Computed values

monoclinic Cs$_{2}$AuCuTe$_{2}$ (C2/m, monoclinic) was studied in HSE06, where its calculated smallest direct gap equals 2.472 eV.
Within HSE06, Ga2SeSTe (Cc) (applied [010]–[001] shear of +4.5%) is found to have a calculated smallest direct gap of 2.729 eV, a hole mass (harmonic mean over directions) of 0.513 m_e and a median energy of the optical transitions of 5.970 eV.
Hg3Zn2S5 (I-4m2) (on the lattice of Cd3Zn2S5) was studied in MS-PBEl, where its calculated smallest direct gap equals 0.518 eV.
Within HSE12s, monoclinic Be$_{2}$Ge$_{2}$P$_{3}$Sb (C2, monoclinic) (on the lattice of Be2Ge2P3As) is found to have a calculated smallest direct gap of 1.236 eV.
monoclinic In$_{3}$Al$_{2}$Ga$_{2}$N$_{2}$As$_{5}$ (Cm, monoclinic) was studied in HSE06, where its calculated smallest direct gap equals 0.286 eV.
monoclinic Pb$_{3}$CdSeTe$_{3}$ (Cm, monoclinic) (at 2 GPa) was studied in r2SCAN, where its calculated smallest direct gap equals 1.184 eV.
monoclinic C$_{4}$Cl$_{6}$ (C2/m, monoclinic) was studied in HSE06+D3(BJ), where its calculated smallest direct gap equals 5.649 eV and its hole mass (harmonic mean over directions) equals 2.173 m_e.
Within HSE06, K2PbCl4 (C2/m) (-1.6% biaxial strain in the (001) plane) is found to have a calculated smallest direct gap of 4.606 eV, an energy relative to the unstrained cell of 1.682 meV/atom and a mean in-plane stress, positive in tension of -0.447 GPa.
rhombohedral In$_{2}$S$_{2}$Se (R$\bar{3}$m, rhombohedral) was studied in HSE06+D3(BJ), where its calculated smallest direct gap equals 1.338 eV.
Within HSE06, orthorhombic Cd$_{3}$Zn$_{2}$Se$_{2}$Te$_{3}$ (Imm2, orthorhombic) is found to have a calculated smallest direct gap of 1.487 eV.
orthorhombic Sr$_{4}$TaVN$_{2}$O$_{6}$ (Amm2, orthorhombic) was studied in DD-PBE0, where its calculated smallest direct gap equals 2.564 eV and its median energy of the optical transitions equals 7.462 eV.
cubic LiCoC$_{4}$O$_{4}$ (P$\bar{4}$3m, cubic) (at 4 GPa) was studied in DD-RSH-CAM, where its calculated smallest direct gap equals 7.487 eV.
Within r2SCAN, In2PAs (Pm) (+1.6% biaxial strain in the (001) plane) is found to have a calculated smallest direct gap of 0.330 eV.
Within r2SCANh, C2P4O4Se3 (C2/c) is found to have a calculated smallest direct gap of 1.400 eV.
hexagonal LiTaO$_{2}$ (P6$_{3}$/mmc, hexagonal) was studied in r2SCAN0, where its calculated smallest direct gap equals 3.565 eV.
When unstrained InSe (P63/mmc) is measured, the band gap is 1.27 eV (300 K, optical absorption). Within LDA, β-InSe (P6$_{3}$/mmc, hexagonal) (+2% uniaxial strain along [0001]) is found to have a calculated smallest direct gap of 0.365 eV.
CuTlTe2 (I-42d) was studied in r2SCANh (remark: doubtful: the k-mesh, or the interpolation on it, may be too coarse), where its calculated smallest direct gap equals 0.181 eV.
In the lab, unstrained La2Sn2O7 (pyrochlore, Fd-3m) shows a band gap of 4.5 eV. Within PBE0, pyrochlore La$_{2}$Sn$_{2}$O$_{7}$ (-3% uniaxial strain along [001]) is found to have a calculated smallest direct gap of 5.082 eV.
Within rev-vdW-DF2, monoclinic GaBr$_{2}$ (C2/m, monoclinic) (at 1.5 GPa) is found to have a calculated smallest direct gap of 2.128 eV.
Within HSE06, rhombohedral Ga$_{3}$Al$_{2}$P$_{4}$Sb (R3m, rhombohedral) (-1.5% biaxial strain in the (11-20) plane) is found to have a calculated smallest direct gap of 0.682 eV and a median energy of the optical transitions of 5.216 eV.
Within LAK, monoclinic MgCdSe$_{2}$ (C2/m, monoclinic) (on the lattice of MgPbSe2) is found to have a calculated smallest direct gap of 1.103 eV.
As measured, unstrained CuBS2 (I-42d) has a band gap of 3.61 eV (powder, UV-Vis diffuse reflectance). monoclinic CuBS$_{2}$ (P2$_{1}$, monoclinic) (+1.5% uniaxial strain along [001], other dimensions held) was studied in DD-RSH-CAM, where its calculated smallest direct gap equals 2.685 eV.
orthorhombic Ag$_{2}$GeO$_{3}$ (Imm2, orthorhombic) was studied in HSEsol, where its calculated smallest direct gap equals 1.355 eV.
Within HSE06, davemaoite (CaSiO$_{3}$) (Pm$\bar{3}$m, cubic) (-1.5% biaxial strain in the (001) plane) is found to have a calculated smallest direct gap of 7.158 eV, an energy relative to the unstrained cell of 5.767 meV/atom and a mean in-plane stress, positive in tension of -6.656 GPa.
monoclinic HfTiSSe$_{3}$ (Pm, monoclinic) (+1.5% shear strain between [010] and [100]) was studied in r2SCAN+D3(BJ) (remark: doubtful: the gap is so narrow that the bands may be crossed or inverted), where its calculated smallest direct gap equals 0.314 eV.
Within PBE0, α-PbO2-type MgH$_{2}$ (+1.6% uniaxial strain along [010], other dimensions held) is found to have a calculated smallest direct gap of 5.704 eV.
trigonal In$_{3}$Ga$_{3}$P$_{5}$As (P3m1, trigonal) was studied in PBEsol, where its calculated smallest direct gap equals 0.578 eV.
trigonal SrCaAg$_{2}$AsP (P$\bar{3}$m1, trigonal) (+3% biaxial strain in the (0001) plane, other dimensions held) was studied in r2SCAN (remark: doubtful: the gap is so narrow that the bands may be crossed or inverted), where its calculated smallest direct gap equals 0.101 eV.
rhombohedral Sn$_{4}$ZnSe$_{2}$Te$_{3}$ (R3m, rhombohedral) was studied in AM05, where its calculated smallest direct gap equals 0.584 eV.
Within MS-PBEl, rhombohedral perovskite BiAlO$_{3}$ (+1% biaxial strain in the (11-20) plane) is found to have a calculated smallest direct gap of 3.234 eV.
Within DD-RSH-CAM, C4H12Cl6O4Ta2 (P-1) is found to have a calculated smallest direct gap of 6.512 eV.
trigonal Hf$_{2}$Sn$_{3}$Se$_{10}$ (P$\bar{3}$m1, trigonal) (on the lattice of Hf2Sn3S10) was studied in HSE06+D3(BJ), where its calculated smallest direct gap equals 1.299 eV.